Calculated properties

| compound | symmetry | functional | V/N [Å3/atom] | experiment |
|---|---|---|---|---|
| hexagonal YAuO2 | P6_3/mmc | MS-PBEl | 17 | - |
| trigonal SrMg2Sb2 | P-3m1 | r²SCAN | 30 | volume = 29.96 Å³/atom (diffraction) |